{"compound": "ZnB2CrO6", "space_group": "R-3", "system": "neutral O interstitial, 40-atom cell, from the pure elements", "method": "r²SCAN+rVV10", "remark": "doubtful: it includes the strain energy of another functional's geometry", "E_form [eV]": 2.8}
{"compound": "MoNi2Si2", "space_group": "P4/mbm, no. 127", "method": "HISS", "density of states N(E) averaged over approximately E_F ± 0.4 eV [states/eV per atom]": 0.103}
{"compound": "Pb7F12Cl2", "space_group": "P-6, no. 174", "system": "neutral F vacancy defect (v_F) (1-fold site), 42-atom simulation cell", "method": "HSE06 hybrid DFT", "computed widest DOS gap near the Fermi level E_F [eV]": 3.364, "computed highest occupied to lowest unoccupied eigenvalue gap [eV]": 1.118, "total magnetization of the cell [μB]": 1, "largest single-site spin moment (m_max) [μB]": 0.143}
{"compound": "SiSn", "space_group": "Cm, no. 8", "method": "DFT (PBEsol)", "density of states N(E) averaged over approximately E_F ± 0.4 eV [states/eV per atom]": 0.111}
{"compound": "Mn3Co4Ga", "space_group": "I4/mmm", "method": "HSE06 hybrid DFT", "density of states N(E) averaged over approximately E_F ± 0.2 eV [states/eV per atom]": 0.281, "spin polarisation near the Fermi level [%]": -15.50, "largest single-site spin moment (m_max) [μB]": 3.642}
{"compound": "(001) TiMo surface", "space_group": "Pmmn, no. 59", "system": "film thickness 8.9 Å", "method": "DFT (PBEsol)", "vacuum work function [eV]": 4.6}
{"compound": "(010) InGa2P2Sb surface", "space_group": "Cm, no. 8", "system": "film thickness 8.2 Å", "method": "HSE06 hybrid DFT", "E_vac − E_VBM [eV]": 5.5}
{"compound": "(11-20) FeCu2Al4 surface", "space_group": "R-3m, no. 166", "system": "film thickness 10.2 Å", "method": "r2SCAN meta-GGA", "vacuum work function [eV]": 4.6}
{"compound": "Ta3PbS6", "space_group": "P63/mcm", "system": "neutral Ta vacancy (site 2 of 2), 40-atom cell, from the pure elements", "method": "PET-OMat-S (machine-learned potential)", "E_form [eV]": 4.1}
{"compound": "silver aluminium sulfide", "space_group": "P3m1, no. 156", "system": "Co at the Ag position (Co_Ag), 25% Co doping", "method": "DFT (PBEsol)", "total magnetization of the cell [μB]": 2, "largest single-site spin moment (m_max) [μB]": 1.703}
{"compound": "LaPd4Zn", "space_group": "Cmmm, no. 65", "system": "neutral La self-interstitial (La_i), 36-atom simulation cell", "method": "DFT (PBEsol)", "density of states N(E) averaged over approximately E_F ± 0.4 eV [states/eV per atom]": 0.393}
{"compound": "RhSb3S8", "space_group": "R-3m, no. 166", "system": "nanosheet, 2-layer stack", "method": "rev-vdW-DF2", "density of states N(E) averaged over approximately E_F ± 0.2 eV [states/eV per atom]": 0.506}
{"compound": "KAlS2", "space_group": "C2/c, no. 15", "method": "SevenNet-l3i5 (machine-learned potential)", "remark": "without LO-TO splitting", "highest-frequency Γ mode without LO–TO splitting [cm-1]": 495}
{"compound": "Hg2ZnCd3S2Se4", "space_group": "P1, no. 1", "method": "HSE06 hybrid DFT", "G_VRH [GPa]": 18.79, "E_Hill [GPa]": 50.59, "mixing energy relative to HgZn2SSe2 and HgCd2SSe2 in the Cm structure [meV atom⁻¹]": 2.503, "isotropic Poisson ratio (VRH)": 0.346, "polycrystalline P-wave velocity [km/s]": 3.622, "transverse acoustic velocity v_T in polycrystalline form [km/s]": 1.756}
{"compound": "PtNi4", "space_group": "I4/m", "system": "(110) surface, 8.0 Å film", "method": "HISS", "net spin moment [μB/atom]": 0.8}
{"compound": "Ag2Te3", "space_group": "Immm, no. 71", "method": "r²SCAN+D3(BJ)", "formation enthalpy [eV/atom]": 0.1}
{"compound": "Au5CuBi", "space_group": "P4/mmm, no. 123", "method": "HSE06 hybrid DFT", "density of states N(E) averaged over approximately E_F ± 0.4 eV [states/eV per atom]": 0.294}
{"compound": "MgCdZn4O6", "space_group": "P3, no. 143", "system": "neutral Cd self-interstitial (Cd_i), 36-atom simulation cell", "method": "DD-PBE0", "computed widest DOS gap near the Fermi level E_F [eV]": 1.763, "computed highest occupied to lowest unoccupied eigenvalue gap [eV]": 0.000}
{"compound": "CaPdSn2", "space_group": "Cmcm", "method": "r2SCAN meta-GGA", "lattice parameter a [Å]": 4.446, "length of lattice vector b [Å]": 11.19, "unit cell dimension c [Å]": 7.484, "density ρ [g/cc]": 6.847, "average distance from each atom to its closest neighbor [Å]": 2.853, "mean interatomic distance between tin and its 12 nearest neighbouring atoms [Å]": 3.219, "experiment": "a = 4.427, b = 11.138, c = 7.456 Å (X-ray diffraction, on the paper's own axes)"}
{"compound": "Sc4ZrNi5", "space_group": "P4/mmm", "system": "(110) surface, 4.4 Å film", "method": "r²SCAN+rVV10", "vacuum work function [eV]": 3.4}
{"compound": "ScZrTaO6", "space_group": "P4_2nm, no. 102", "method": "SevenNet-l3i5 (machine-learned potential)", "second-order elastic constant C44 [GPa]": 83.26, "isotropic Poisson ratio (VRH)": 0.306, "polycrystalline P-wave velocity [km/s]": 7.184, "transverse acoustic velocity v_T in polycrystalline form [km/s]": 3.796, "Debye temperature from elastic constants [K]": 543.9}
{"compound": "InGa6P7", "space_group": "P1, no. 1", "system": "Zn at the Ga position (Zn_Ga) (site 2 of 3), 1 in every 12 substituted", "method": "DFT (PBEsol)", "remark": "doubtful", "substitution energy E_sub [eV]": 0.9}
{"compound": "CrNiF6", "space_group": "R-3, no. 148", "system": "O at the F position (O_F), 1 in every 24 substituted", "method": "r2SCAN meta-GGA", "lattice parameter a [Å]": 4.903, "unit cell dimension c [Å]": 13.15, "doped-site bond distance d_avg, averaged over the 2 nearest neighbours [Å]": 1.775, "change in average atomic volume [%]": -0.211}
{"compound": "InAl4As3Sb2", "space_group": "C2, no. 5", "method": "WC", "computed widest DOS gap near the Fermi level E_F [eV]": 1.072, "computed highest occupied to lowest unoccupied eigenvalue gap [eV]": 1.072}
{"compound": "(010) Sc2Zr2O7 surface", "space_group": "C2/m, no. 12", "system": "film thickness 13.3 Å", "method": "DFT (PBEsol)", "electron affinity [eV]": 2.9}
{"compound": "In2Au2Sn", "space_group": "P21/m", "system": "(010) surface, 4.7 Å film", "method": "DFT (PBEsol)", "density of states N(E) averaged over approximately E_F ± 0.2 eV [states/eV per atom]": 0.675}
{"compound": "Ba4IrO6", "space_group": "R-3c, no. 167", "system": "Rb at the Ba position (Rb_Ba) (8-fold site), 1 in every 16 substituted", "method": "r²SCAN+rVV10", "computed widest DOS gap near the Fermi level E_F [eV]": 1.395, "computed highest occupied to lowest unoccupied eigenvalue gap [eV]": 0.000}
{"compound": "(010) Sr4SSe3 surface", "space_group": "P2/c, no. 13", "system": "film thickness 8.7 Å", "method": "HSE06 hybrid DFT", "E_vac − E_VBM [eV]": 4.8}
{"compound": "(001) ScPtGe surface", "space_group": "Pnma, no. 62", "system": "film thickness 7.4 Å", "method": "r²SCAN+SOC", "density of states N(E) averaged over approximately E_F ± 0.2 eV [states/eV per atom]": 0.486}
{"compound": "BaSr2Ca3", "space_group": "P4/mmm, no. 123", "system": "Y at the Sr position (Y_Sr), 1 in every 8 substituted", "method": "r²SCAN+SOC", "remark": "doubtful: it includes the strain energy of another functional's geometry", "substitution energy E_sub [eV]": 0.5}
{"compound": "Fe4RhPt", "space_group": "F-43m, no. 216", "system": "neutral O interstitial (O_i), 24-atom simulation cell", "method": "r2SCAN meta-GGA", "maximum host-atom displacement Δr_max [Å]": 0.412}
{"compound": "hcp cobalt", "space_group": "P6_3/mmc, no. 194", "method": "DFT-LDA", "density of states N(E) averaged over approximately E_F ± 0.4 eV [states/eV per atom]": 1.197, "spin polarisation near the Fermi level [%]": -18.94, "largest single-site spin moment (m_max) [μB]": 1.525, "experiment": "ordered moment 1.71 μB (powder, for Co)"}